At the DFT (r2SCAN) level, trigonal ordered Sn0.0625Ge0.75Si0.1875 [P3m1] ((0001)-plane biaxial strain: +3%) shows an a of 4.129 Å, a cell length c of 26.15 Å, a theoretical density of 4.621 g/cm³, a mean nearest-neighbour distance of 2.461 Å, a distance from silicon to the closest atom in its first coordination shell of 2.399 Å and a longest center-to-vertex distance in the Si coordination polyhedron of 2.498 Å.
According to DFT (r2SCAN), tetragonal AlNi2Sc [P4/mmm] has an a of 2.988 Å, a cell length c of 6.113 Å, a theoretical density of 5.760 g/cm³ and a mean nearest-neighbour distance of 2.561 Å.
According to r²SCAN+rVV10, monoclinic Br6Ca2Pb [C2/m] has an a of 17.56 Å, a b lattice parameter of 4.281 Å, a cell length c of 8.015 Å, a theoretical density of 4.251 g/cm³, a mean nearest-neighbour distance of 2.912 Å and a conventional unit-cell parameter β of 96.21 degrees.
At the DFT (r2SCAN) level, La3FeBi [R3m] (+2% biaxial strain in the (0001) plane) shows an a of 7.576 Å, a cell length c of 9.106 Å, a theoretical density of 7.500 g/cm³, a mean nearest-neighbour distance of 2.739 Å, a distance from bismuth to the closest atom in its first coordination shell of 3.723 Å and an ε⊥ (normal to the (0001) plane) of -1.141 %.
According to DFT (r2SCAN), rhombohedral BaCuIrNi [R3m] has an a of 4.237 Å, a cell length c of 16.20 Å, a theoretical density of 8.940 g/cm³ and a mean nearest-neighbour distance of 2.582 Å.
According to DFT (r2SCAN), SrCaS2 [R-3m] (+2% biaxial strain in the (10-10) plane) has an a of 4.135 Å, a cell length c of 20.78 Å, a theoretical density of 3.056 g/cm³, a mean nearest-neighbour distance of 2.914 Å, a distance from sulfur to the closest atom in its first coordination shell of 2.886 Å and a longest center-to-vertex distance in the S coordination polyhedron of 3.027 Å.
At the DFT (r2SCAN) level, hexagonal CdMoN2 [P63/mmc] shows an a of 2.971 Å, a cell length c of 11.78 Å, a theoretical density of 8.720 g/cm³ and a mean nearest-neighbour distance of 2.194 Å.
According to hybrid DFT (HSE06), rhombohedral ordered Sc0.6Al0.4N [R-3m] ((0001)-plane biaxial strain: +2%) has an a of 3.122 Å, a cell length c of 36.94 Å, a theoretical density of 4.135 g/cm³, a mean nearest-neighbour distance of 2.164 Å, a distance from nitrogen to the closest atom in its first coordination shell of 2.125 Å and a longest center-to-vertex distance in the N coordination polyhedron of 2.227 Å.
According to hybrid DFT (HSE06), tetragonal AlBeGaTe4 [I-4] has an a of 5.853 Å, a cell length c of 11.78 Å, a theoretical density of 5.070 g/cm³, a mean nearest-neighbour distance of 2.516 Å, a distance from tellurium to the closest atom in its first coordination shell of 2.468 Å and a longest center-to-vertex distance in the Te coordination polyhedron of 2.637 Å.
At the DFT (r2SCAN) level, L12-ordered Fe3Pt ((111)-plane biaxial strain: -3%) shows an a of 3.717 Å, a theoretical density of 11.76 g/cm³, a mean nearest-neighbour distance of 2.568 Å, a distance from iron to the closest atom in its first coordination shell of 2.568 Å, a longest center-to-vertex distance in the Fe coordination polyhedron of 2.687 Å and an ε⊥ (normal to the (111) plane) of 3.676 %. Measurements on unstrained Fe3Pt (L12 cubic, Pm-3m) find a = 3.75 Å (300 K).
At the DFT (r2SCAN) level, HfSnO4 [C2/c] (-0.75% biaxial strain in the (100) plane) shows an a of 6.836 Å, a b lattice parameter of 10.47 Å, a cell length c of 5.009 Å, a theoretical density of 8.921 g/cm³, a mean nearest-neighbour distance of 2.021 Å and a distance from oxygen to the closest atom in its first coordination shell of 1.983 Å.
According to DFT-PBEsol, monoclinic In2Te [C2/m] has an a of 12.94 Å, a b lattice parameter of 4.348 Å, a cell length c of 6.279 Å, a theoretical density of 6.717 g/cm³, a mean nearest-neighbour distance of 3.044 Å and a conventional unit-cell parameter β of 90.72 degrees. Measurements on In2Te (phase not stated) find a density of 6.47 g/cm³.